Simulation summary

Q: What does DFT-PBEsol give for CaGaPb (No. 194)?
A: The volume is 26 Å³ per atom.

When unstrained Na3TaF8 (C2/c) is measured, the volume is 12.42 Å³/atom (diffraction).
Task: estimate the DFT-PBEsol result for sodium octafluorotantalate (No. 15) (biaxial ε_∥ = +2%, (100) plane).
Answer: volume 13 Å³ per atom

In the lab, S8O (Pca21) at ambient pressure shows a volume of 23.66 Å³/atom (diffraction).
Q: What does MACE-MPA-0+D3(BJ) (machine-learned potential) give for cyclooctasulfur monoxide (No. 29) (at 2 GPa)?
A: The volume is 22 Å³ per atom.

Q: What does DFT-r2SCAN give for Y7In2Se3 (No. 12)?
A: The volume is 27 Å³ per atom.

Task: estimate the DFT-r2SCAN result for Pb3Ti2SnO9 (No. 8) ([001] axis strained uniaxially by -3%).
Answer: volume 13 Å³ per atom

Experimentally, URe2 (P63/mmc) has a volume of 18.24 Å³/atom (diffraction).
Q: What does DFT-HSE06 give for URe2 (No. 227) (remark: doubtful)?
A: The volume is 18 Å³ per atom.

Q: What does PET-MAD-S 1.6 (machine-learned potential) give for Fr2NiH4 (I4/mmm) (at 4.5 GPa)?
A: The volume is 20 Å³ per atom.

Task: estimate the rev-vdW-DF2 result for Zr2TiTaS8 (P-3m1).
Answer: volume 21 Å³ per atom